Crystal & Space group & Case & Method & Remark & Calculated band gap [eV] & experiment \\
\hline
intermetallic Ag3Cu3Sn2 & Pm & - & revPBE & - & 0.00 & - \\
ordered Mg0.75Zn0.25Se & C2/m & - & PBE0@PBE & - & 2.40 & - \\
wurtzite gallium(III) nitride & - & - & HSE06 & - & 2.95 & band gap = 3.5 eV (2H, 2 K, gap at Gamma) \\
RbKLa2Te4 (rubidium potassium lanthanum telluride) & C2/m & - & HSEsol & - & 2.26 & - \\
ordered Hf0.5Zr0.5O2 & I41/a & - & HSE06@PBE & - & 6.31 & - \\
ordered Mg0.25Zn0.75S & Pm & ε_[010] = -2.4%, uniaxial & HSE06@PBE & - & 3.52 & Mg0.25Zn0.75S (alloy, P63mc): band gap = 3.95 eV (film, 300 K, optical transmission) \\
ZnTa2O6 & P42/mnm & - & LDA & - & 2.68 & ZnTa2O6 (Pbcn): band gap = 4.36 eV \\
Sn2Ge5Si5 & P3m1 & - & PBE0 & doubtful: the step to a band edge, which was taken from another method's bands, may not hold here & 0.73 & - \\
zinc-blende CdSe & F-43m & - & GW (G0W0 from PBE) & - & 1.13 & band gap = 1.7 eV (zincblende, 300 K) \\
ScIn2GaO6 (scandium indium gallium oxide) & R3 & biaxially strained by +2.4% in the (0001) plane, cell otherwise fixed & PBEsol & - & 1.83 & - \\
BaZrGe2 (barium zirconium germanide) & Pmn21 & uniaxially strained by +2% along [010], zero transverse strain & LDA & - & 0.00 & - \\
HfTi2GeO8 & Pmmm & - & revTPSS & - & 1.69 & - \\
VMo3S6Se2 & Pm & - & r2SCAN+D3(BJ) & - & 0.00 & - \\
ordered Sc0.5In0.5N & R-3m & ε_[0001] = +0.75%, uniaxial & GW (G0W0 from PBE) & - & 2.58 & - \\
Mg2CdSn5O8 & Pm & - & HSEsol & - & 0.67 & - \\
BaSrTi2O6 & Cmmm & on the lattice of BaSrHf2O6 & HSE06 & - & 2.81 & Ba0.5Sr0.5TiO3 (alloy, Pm-3m): optical gap = 3.05 eV (film, spin-coated at 5500 rpm on Si, annealed at 850 C, Tauc plot from reflectance) \\